Formula  Space group  Case  Functional  Remark  Result  measured
Al4MnCu  P4/mmm  -  HSE  doubtful: it includes the strain energy of another functional's geometry  E_form 0.06 eV/atom  -
K2NiF4-type Ba₂SnO₄  -  -1% [110] uniaxial strain  DFT-LDA  -  computed smallest direct gap 2.930 eV  -
Mn₃Ga₄  Immm  -  r²SCAN  -  DOS within ~0.2 eV of EF 0.370 states/eV per atom; DOS spin polarization near EF -14.51 %; maximum spin magnetic moment on a single atom 3.564 μ_B  -
ScOs2  Fd-3m  -  HSE  -  volume 16.4 Å³ per atom  -
V₃Ge  Pm3̄n  with the lattice vectors of V₃Sn  rSCAN  -  DOS within ~0.2 eV of EF 1.508 states/eV per atom  -
GaAlSe₂  I4/mcm  ε_biax = +0.5% in the (001) plane  HSE  -  a-axis length 7.854 Å; unit cell dimension c 6.198 Å; mass density 4.424 g/cc; ⟨dNN⟩ 2.577 Å; smallest first-neighbour distance of aluminum 2.402 Å; distance from aluminum to the furthest atom in its first coordination sphere 2.402 Å  -
LaWO₄  C2/c  -  GGA-PBEsol  -  volume 13.4 Å³ per atom  -
NaSbO₃  Cmcm  -1% [010] uniaxial strain  optB88-vdW  doubtful  harmonic average of the effective mass of holes over crystal directions 1.577 m_0  -
Ca₃TeO₆  R3̄  -  r²SCAN  -  C13 59.77 GPa; C33 189.4 GPa; C44 58.52 GPa; isotropic Poisson ratio (VRH) 0.272; polycrystalline P-wave velocity 6.838 km/s; shear sound speed (polycrystalline) 3.830 km/s  -
InAl₃BP₅  R3m  -  B3LYP  -  computed band gap 1.52 eV  -
Ti₄InSiC₂  P6̄m2  -  HSE  -  C33 315.0 GPa; C44 122.2 GPa; isotropic Poisson ratio (VRH) 0.196; polycrystalline P-wave velocity 7.746 km/s; shear sound speed (polycrystalline) 4.765 km/s; θD^el 653.6 K  -
TiMo₃Se₆Te₂  Imm2  pressurized to 2 GPa  rev-vdW-DF2  -  volume 21.0 Å³ per atom  -
Ga8As7Sb  I-42m  -  GGA-PBEsol  -  E_form -0.28 eV/atom  -
In2PdHg2Cl8  C2/m  -  rVV10  without LO-TO splitting  highest-frequency Γ mode without LO–TO splitting 320 cm⁻¹  -
PbZrP₂O₈  C2/m  -  HSE06+BSE  -  binding energy E_bind of the lowest momentum-direct exciton 1.021 eV; lowest dipole-allowed exciton energy 5.028 eV; refractive index at 589 nm including excitonic effects 1.938  -
CrRh₃  Pm3̄m  noncollinear tetrahedral spin configuration  GGA-PBEsol  -  volume 13.1 Å³ per atom  -
Nb₅Mo  Cmmm  -  TM  -  DOS within ~0.2 eV of EF 1.262 states/eV per atom  -
Co₃Pt₂PdNi₂  Pmmm  -1.2% [001] uniaxial strain  DFT-LDA  -  magnetic moment 1.01 μ_B/atom  -
C14H12Ag2F6N4O4  P-1  -  DFT-LDA  doubtful: it includes the strain energy of another functional's geometry  E_form -0.65 eV/atom  -
K₂NbVS₄  P6̄m2  -  SevenNet-l3i5 (machine-learned potential)  without LO-TO splitting  highest-frequency Γ mode without LO–TO splitting 373 cm⁻¹  -
FeGe₂  P4₂/mnm  -  SCAN+rVV10  -  energy relative to the I4/mcm phase 65.18 meV atom⁻¹  -
B2 VRu  Pm-3m  -  r²SCAN  -  volume 13.3 Å³ per atom  volume 13.37 Å³/atom (diffraction)
BaMoSe₃  P6₃/mmc  pressurized to 4 GPa  AM05  -  DOS within ~0.2 eV of EF 0.458 states/eV per atom; DOS spin polarization near EF 57.15 %; maximum spin magnetic moment on a single atom 1.084 μ_B  -
CaAuZn₂Ga  I4mm  -  PET-OMat-S (machine-learned potential)  -  E_form -0.44 eV/atom  -
Ga₈N₄As₃Sb  P3m1  -  r²SCAN  -  volume 17.4 Å³ per atom  -
In₃AlNP₃  P3m1  -  r²SCAN  -  volume 21.7 Å³ per atom  -
TiW  Cmmm  -  AM05  -  DOS within ~0.4 eV of EF 1.280 states/eV per atom  -
Sn₂Pb₂GeSTe₄  Imm2  ε_biax = +0.5% in the (001) plane  r²SCAN  -  volume 32.0 Å³ per atom  -
KAgPtF6  P312  -2% biaxial strain in the (0001) plane  GGA-PBEsol  -  R at 589 nm 12.61 %; 589 nm refractive index 1.774; imaginary refractive index (589 nm) 0.652; 193 nm refractive index 2.173; imaginary refractive index (193 nm) 0.064  -
BaAgBi  P63/mmc  -  WC  -  volume 31.7 Å³ per atom  volume 32.39 Å³/atom (diffraction)
GaFe  Pm3̄m  -  MACE-MPA-0 (machine-learned potential)  -  volume 12.5 Å³ per atom  GaFe (R-3m): volume 13.33 Å³/atom (diffraction)
Ta₃Ru  P4/mmm  ε_biax = +0.75% in the (001) plane  optPBE-vdW  -  DOS within ~0.2 eV of EF 0.465 states/eV per atom; average electron speed at the Fermi level 5.259 10⁵ m/s; strain energy 2.246 meV atom⁻¹; average in-plane stress (tensile positive) 2.691 GPa  -